Simulation summary

PET-OMAD-S (machine-learned potential) predicts that As3 Mg2 Sn2 [R3m] (-1% (10-10) biaxial strain) has an energy relative to the unstrained cell of 1.062 meV/atom and a mean in-plane stress, positive in tension of -0.699 GPa.
DFT (PBE) gives Mn2BiCl [P3m1] (at 3 GPa) (remark: doubtful: differences from other cells or methods may come from unequal k-meshes, smearings or other settings) a largest spin moment on one atom of 3.993 μB.
GLLB-SC predicts that a sheet of ZrBr2 has a hole mass (harmonic mean over directions) of 1.116 m_e.
SevenNet-l3i5+D3(BJ) (machine-learned potential) gives Cd5 F5 Li1 O3 [R3m] (+1% (0001) biaxial strain) an energy relative to the unstrained cell of 1.012 meV/atom and a mean in-plane stress, positive in tension of 1.058 GPa.
DFT-LDA predicts that Mg3Zn5S8 [Pm] (-2% biaxial strain in the (100) plane) has a volume of 19.4 Å³/atom.
r2SCAN meta-GGA predicts that Br2 Cu1 F1 V1 [P2/m] (10 GPa) has a longest distance from Cu to its first shell of neighbours of 2.477 Å and a change in volume of -14.05 %.
rev-vdW-DF2 predicts that Cu3 Mg1 O4 [P4mm] (lattice parameters set to MgSn₃O₄ values) has a mean distance to the nearest neighbour of 1.947 Å and a mean distance from the Cu site to its 4 nearest neighbours of 1.946 Å.
optB86b-vdW predicts that B2 ScPt [Pm-3m] (remark: doubtful) has a density of states within about 0.2 eV of the Fermi level of 0.571 states/eV per atom and a mean Fermi velocity of 7.772 10⁵ m/s.
DFT (PBEsol) predicts that Ga1 Zn1 [P-6m2] (lattice parameters set to CdZn values) (remark: doubtful) has a mean Fermi velocity of 14.27 10⁵ m/s.
WC gives La2O3 [P6/mmm] (+1% biaxial strain in the (0001) plane) a computed band gap of 1.48 eV. In the lab, unstrained La2O3 (P-3m1) shows a band gap of 5.4 eV.
MACE-MPA-0 (machine-learned potential) predicts that Al2 Bi1 La1 O6 [I-42m] has a lowest optical phonon at the zone centre (negative if imaginary) of -120.4 cm⁻¹.
DFT (PBEsol) predicts that B1 In3 P4 [P-43m] has a volume of 21.2 Å³/atom.
DFT (PBE) predicts that LuAu2In [Fm-3m] has a volume of 20.8 Å³/atom. When it is measured, the volume is 19.84 Å³/atom (diffraction).
optB88-vdW gives 12R-lead iodide [R-3m] a lowest optical phonon at the zone centre (negative if imaginary) of 17.43 cm⁻¹.
GFN1-xTB (tight binding) gives Al1 B7 N8 [Imm2] (remark: doubtful: it relaxed to a cell whose proportions differ from the given one's by over 8%) a computed smallest direct gap of 0.956 eV.
SevenNet-0 (machine-learned potential) predicts that Al3 Co2 Mn3 [P-6m2] has a shear modulus (Hill average) of 38.16 GPa, a Young's modulus (Hill average) of 102.0 GPa, an elastic constant C11 of 155.1 GPa, an elastic constant C12 of 99.79 GPa, an elastic constant C13 of 54.26 GPa and an elastic constant C33 of 212.9 GPa.
rigid-ion Morse (force field) predicts that Al4 O8 Sn1 [C2/m] (-1.5% (001) biaxial strain) has a volume of 10.0 Å³/atom.
DFT-LDA gives CuPt-ordered Ga₀.₅Al₀.₅As (+3% uniaxial strain parallel to [1-100]) a lowest optical phonon at the zone centre (negative if imaginary) of 63.85 cm⁻¹.
DFT (PBE) predicts that Al2 As1 Ga1 N2 [Imm2] has a formation energy of -0.66 eV/atom.
DFT (PBE) predicts that ordered Ge₁.₅Si₁.₅N₄ [Cc] (5 GPa) (remark: doubtful) has a hole mass (harmonic mean over directions) of 1.398 m_e.
PET-OMAD-S (machine-learned potential) gives cubic K2SnCl6 [Fm-3m] a volume of 27.4 Å³/atom. Experiment gives it a volume of 27.64 Å³/atom (diffraction).
DFT (PBE) gives TaVSe5 [I4mm] (at 0.5 GPa) a change in volume of -1.397 %.
r2SCAN+D3(BJ) predicts that Al1 B3 N4 [Imm2] (4.5 GPa) has a longest distance from B to its first shell of neighbours of 1.508 Å and a change in volume of -9.149 %.
optB86b-vdW predicts that silver aluminate [P4/mmm] (lattice parameters set to AgGaO₂ values) (remark: doubtful) has a density of states within about 0.2 eV of the Fermi level of 0.166 states/eV per atom.